Computed values

Q: What does r²SCAN+D3(BJ) give for monoclinic MoReS₄ in Pm?
A: The density of states within about 0.2 eV of the Fermi energy is 0.498 states/eV per atom.

Q: What does GGA-PBE give for C54-TiSi₂ (uniaxial strain ε = -2% along [001])?
A: The average volume per atom is 14.0 Å³/atom.
In the lab, unstrained TiSi2 (Fddd) shows a volume of 14.14 Å³/atom (diffraction).

Q: What does r²SCAN give for hexagonal SrZrSe₃ in P6₃/mmc (under 2 GPa)?
A: The change in cell volume is -4.329 %.

Q: What does SevenNet-0 (machine-learned potential) give for rhombohedral ordered AlIn₀.₅Ga₀.₅O₃ in R3 (biaxially strained by -2% in the (0001) plane)?
A: The strain-induced change in total energy is 10.99 meV/atom and the avg. in-plane stress (+ = tension) is -8.997 GPa.

Q: What does LDA give for hexagonal IrAgGa₆ in P-6m2 (under 4 GPa)?
A: The density of states within about 0.2 eV of the Fermi energy is 0.384 states/eV per atom.

Task: estimate the PET-OMAD-S (machine-learned potential) result for tetragonal NaYBi₆ in P4/mmm (remark: without LO-TO splitting).
Answer: highest optical phonon frequency at Γ 136 cm-1

Q: What does GGA-PBE give for trigonal ordered Hg₀.₅Zn₀.₅Se₀.₅Te₀.₅ in P3m1 (same cell size and shape as CdZnSeTe) (remark: without LO-TO splitting)?
A: The highest optical phonon frequency at Γ is 198 cm-1.

Task: estimate the GGA-PBEsol result for monoclinic ordered In₀.₇₅Ga₀.₂₅P in Cm.
Answer: compression modulus 70 GPa

Task: estimate the SevenNet-0 (machine-learned potential) result for HfNi5 in F-43m (-3% uniaxial strain along [110]).
Answer: strain-induced change in total energy 6.802 meV/atom and uniaxial tensile stress (negative in compression) -5.923 GPa

Q: What does PW91 give for orthorhombic Fe₃Ni₂ in Immm?
A: The density of states within about 0.2 eV of the Fermi energy is 0.865 states/eV per atom, the spin polarization near E_F is -51.71 % and the largest local spin magnetic moment μ_spin is 2.668 μB.
Experiment gives Fe0.6Ni0.4 (alloy, Fm-3m) an ordered moment of 2.44 μB (polycrystal, for Fe, 298 K, disordered, neutron scattering).

Task: estimate the WC result for tetragonal In in I4/mmm.
Answer: average volume per atom 25.8 Å³/atom
As measured, In (I4/mmm) has a volume of 25.49 Å³/atom (diffraction).

Q: What does GGA-PBE give for rhombohedral NiAg in R-3m?
A: The total magnetic moment per atom is 0.12 Bohr magnetons per atom.

Task: estimate the r²SCAN result for ZnRh in Pm-3m.
Answer: density of states within about 0.2 eV of the Fermi energy 0.590 states/eV per atom and ⟨v_F⟩ 5.989 10⁵ m/s

Q: What does PBEsol0 give for rhombohedral ordered NaCl₀.₈Br₀.₂ in R-3m (biaxially strained by -0.75% in the (0001) plane)?
A: The computed electronic band gap is 6.12 eV.

Q: What does PET-OMat-S (machine-learned potential) give for Co4GeSi3 in P21 (remark: without LO-TO splitting)?
A: The highest optical phonon frequency at Γ is 419 cm-1.

Task: estimate the GGA-PBE result for Ge2SnN4 in P21/m.
Answer: mean Sn-site bond distance (CN = 4) 2.031 angstrom

Task: estimate the revPBE result for rhombohedral ordered PbS₀.₅Se₀.₅ in R-3m (uniaxial strain ε = -1% along [1-100]).
Answer: computed electronic band gap 0.42 eV
When unstrained PbS0.5Se0.5 (alloy, Fm-3m) is measured, the band gap is 0.33 eV (300 K).

Task: estimate the GGA-PBEsol result for hexagonal Cs₆AuCuO₂ in P-6m2 (biaxially strained by -1% in the (0001) plane).
Answer: strain-induced change in total energy 0.797 meV/atom

Q: What does GGA-PBEsol give for a sheet of CaHI (remark: doubtful)?
A: The m_h* (harmonic average over directions) is 0.620 m0.

Task: estimate the r²SCAN result for hexagonal CrMo₃N₄ in P6₃mc (under 5 GPa).
Answer: density of states within about 0.4 eV of the Fermi energy 0.425 states/eV per atom

Q: What does GLLB-SC give for rhombohedral KYS₂ in R-3m?
A: The m_h* (harmonic average over directions) is 0.699 m0.

Q: What does HSEsol give for tetragonal PbHgSSe in P4/mmm?
A: The computed electronic band gap is 0.00 eV.

Task: estimate the r²SCAN result for Zr2Si3C2Ge3 in R3m.
Answer: unit-cell edge length a 3.409 angstrom, c-axis length 53.34 angstrom, crystallographic density D_x 4.719 g/cm3 and average nearest-neighbor distance ⟨d_NN⟩ 2.182 angstrom

Task: estimate the GGA-PBEsol result for Pb2SnTiO6 in R3m.
Answer: lowest Γ-point phonon frequency excluding acoustic modes (imaginary reported as negative) -97.91 cm-1